First-principles data

AM05 gives MgCu2SiS4 (Pmn21) a calculated largest Eg near the Fermi energy of 1.809 eV and a calculated energy of the lowest unoccupied state relative to the highest occupied state of 1.809 eV. Experiment gives it a band gap of 3.2 eV (powder, UV/Vis/NIR diffuse reflectance).
PBEsol+D3(BJ) gives Au_Cd in Cd2Zn2SeTe3 (P-4m2) (substitution level 1/8) a calculated largest Eg near the Fermi energy of 0.344 eV and a calculated energy of the lowest unoccupied state relative to the highest occupied state of 0.000 eV.
PBEsol gives a neutral Xe interstitial in RbKTeF6 (P3) (27-atom cell) a calculated largest Eg near the Fermi energy of 4.582 eV and a calculated energy of the lowest unoccupied state relative to the highest occupied state of 4.582 eV.
HSE06 predicts that SnGe7Se7Te (Pm) has a calculated largest Eg near the Fermi energy of 1.140 eV and a calculated energy of the lowest unoccupied state relative to the highest occupied state of 1.140 eV.
B1WC gives neutral Cd_Zn (site 1 of 2) in CdZn5O6 (P31m) (36-atom supercell) a calculated largest Eg near the Fermi energy of 1.734 eV and a calculated energy of the lowest unoccupied state relative to the highest occupied state of 1.734 eV.
r2SCAN+D4 predicts that Al7P2As5 (I-4m2) has a calculated largest Eg near the Fermi energy of 1.783 eV and a calculated energy of the lowest unoccupied state relative to the highest occupied state of 1.783 eV.
HSE03 predicts that neutral V_Ti in CaIn2TiO6 (R3) (40-atom supercell) has a calculated largest Eg near the Fermi energy of 2.236 eV, a calculated energy of the lowest unoccupied state relative to the highest occupied state of 0.358 eV, a cell spin magnetic moment of 4 Bohr magnetons and a largest atomic spin magnetic moment of 0.616 Bohr magnetons.
HSE06 gives a neutral Cs vacancy in Cs2TiP2 (Ibam) (30-atom cell) a calculated largest Eg near the Fermi energy of 1.028 eV and a calculated energy of the lowest unoccupied state relative to the highest occupied state of 0.000 eV.